DFT results

Compound; Symmetry; Case; experiment; Method; Result
IrRb2O4; I4/mmm; -; -; r2SCAN meta-GGA; "rigidity modulus 34 GPa; E-modulus 87 GPa"
WTi2C3; R-3m; -; -; r2SCAN meta-GGA; "density 8.64 g/cm³; energy above the convex hull of competing phases 8 meV atom⁻¹; cohesive energy 7.43 eV per atom; electronic density of states at the Fermi level N(E_F) 0.09 per eV per atom"
CaH5B; P3m1; -; -; HSE06 hybrid DFT; computed bandgap 4.26 eV
VSiP; Pnma; -; -; the learned potential PET-OMATPES, at its own relaxed structure and not DFT's; "equilibrium volume predicted by a machine-learned interatomic potential 13.07 Å^3/atom; formation energy of the structure optimised solely with a machine-learnt potential -0.501 eV per atom; ML-predicted energy above hull at the ML-relaxed geometry 86 meV atom⁻¹"
K4MgTe3O12; P1; -; -; r2SCAN meta-GGA; ΔH_f -1.59 eV per atom
NbLi6PS8; Pm; -; -; HSE06 hybrid DFT; computed bandgap 3.33 eV
SnNb7; Im-3m; -; -; DFT (PBE); "rigidity modulus 59 GPa; E-modulus 159 GPa"
Ba2CsBrCl4; I4/mcm; -; -; HSE06 hybrid DFT; computed bandgap 6.08 eV
alpha-Rh2As; -; compare: elements; -; DFT-LDA; "volume V calculated within the local density approximation (LDA) 14.83 Å^3/atom; formation energy in the local density approximation -0.460 eV per atom"
HfY2CaO6; Cm; -; -; HSE06 hybrid DFT; computed bandgap 5.36 eV
As2Se2S; P21; -; -; HSE06+D3; "computed smallest valence-to-conduction band separation at the same k-point 1.88 eV; density 4.37 g/cm³"
PaNSe; R-3m; -; -; r2SCAN+rVV10; average volume per atom 20.8 Å^3/atom
BeNiFe3Si3; R3; spin polarization neglected; -; r2SCAN meta-GGA; ΔH_f -0.22 eV per atom
cuprous phosphate; Pmn21; -; -; r2SCAN meta-GGA; "density 5.14 g/cm³; energy above the convex hull of competing phases 136 meV atom⁻¹; cohesive energy 4.52 eV per atom"
CoB2O3F2; Cmc21; -; -; r2SCAN+rVV10; ΔH_f -2.46 eV per atom
Ni3Sb; Pmmn; -; -; r2SCAN meta-GGA; "rigidity modulus 58 GPa; E-modulus 157 GPa"
LiCrSe2; P-3m1; -; -; the learned potential PET-OMATPES, at its own relaxed structure and not DFT's; "equilibrium volume predicted by a machine-learned interatomic potential 17.78 Å^3/atom; formation energy of the structure optimised solely with a machine-learnt potential -1.107 eV per atom; ML-predicted energy above hull at the ML-relaxed geometry 76 meV atom⁻¹"
NiCoMn2Sb2; P-4m2; -; -; r2SCAN meta-GGA; "highest magnetic moment on any atom 3.77 Bohr magnetons; saturation magnetization 0.83 T; abs((N_↑ − N_↓)/(N_↑ + N_↓)) at E_F 56 %; E(lowest non-FM order) − E(FM) 75 meV per magnetic atom"
Sn2Co3S2; R-3m; -; ordered moment = 0.3 μB (rhombohedral shandite, for Co, earlier transport measurements as cited), net moment = 0.129 μB/atom (roughly, at 2 K, by SQUID magnetometry, on a single crystal); DFT (PBE); "highest magnetic moment on any atom 0.36 Bohr magnetons; saturation magnetization 0.11 T; abs((N_↑ − N_↓)/(N_↑ + N_↓)) at E_F 92 %; E(lowest non-FM order) − E(FM) 12 meV per magnetic atom"
NaF2; P-1; -; -; a learned potential, harmonic, on a structure that the potential relaxed and DFT didn't; "minimum optical mode frequency at Γ from a machine-learning force field (MLFF, imaginary modes negative) 14 cm⁻¹; ML-potential frequency of the top Gamma-point phonon excluding the LO shift 959 cm⁻¹; MLIP-predicted frequency of the softest cell-doubling mode (negative for an unstable mode) 6 cm⁻¹; largest imaginary phonon frequency from a machine-learning potential (given as negative, 0 if none) 0 cm⁻¹; maximum phonon frequency (machine-learning potential) 963 cm⁻¹; average phonon frequency from a machine-learning interatomic potential 228 cm⁻¹"
Ca4SbI5; C2/m; -; -; r2SCAN+rVV10; "density 4.02 g/cm³; cohesive energy 3.61 eV per atom"
Ir2SrP2; P3221; -; -; HSE06 hybrid DFT; computed bandgap 0.62 eV
V2GaO5; Cc; -; -; r2SCAN+U; "highest magnetic moment on any atom 1.44 Bohr magnetons; saturation magnetization 0.43 T; E(lowest non-FM order) − E(FM) 3 meV per magnetic atom"
TiScO3; Cc; -; -; r2SCAN+U; "highest magnetic moment on any atom 0.66 Bohr magnetons; saturation magnetization 0.00 T; E(lowest non-FM order) − E(FM) -6 meV per magnetic atom"
YKCs2Br6; Fm-3m; -; -; DD-r2SCANH with spin-orbit coupling; DD-r2SCANH minimum direct gap minus fundamental gap 0.00 eV
CsO; I4/mmm; -; -; r2SCAN+U; computed bandgap 1.72 eV
CsCrF3; P4/mmm; -; -; r2SCAN+U; "density 4.98 g/cm³; energy above the convex hull of competing phases 99 meV atom⁻¹"
Sn2Sr5P6; Pbam; start: r²SCAN; -; GW (G0W0 from r2SCAN); computed bandgap 1.24 eV
La2MnH7; R-3m; -; -; DFT (PBE); "density 3.87 g/cm³; energy above the convex hull of competing phases 15 meV atom⁻¹; cohesive energy 3.27 eV per atom"
manganese silicon nitride; Pna21; -; -; DFT (PBE); magnetic moment per atom 0.00 μ_B/atom
dilead trioxide; Pmn21; -; -; r2SCAN+rVV10; bulk modulus B 35 GPa
Cr2CH2; P-3m1; -; -; r2SCAN+rVV10; "highest magnetic moment on any atom 1.99 Bohr magnetons; saturation magnetization 0.11 T; abs((N_↑ − N_↓)/(N_↑ + N_↓)) at E_F 11 %; E(lowest non-FM order) − E(FM) -34.9 meV per magnetic atom"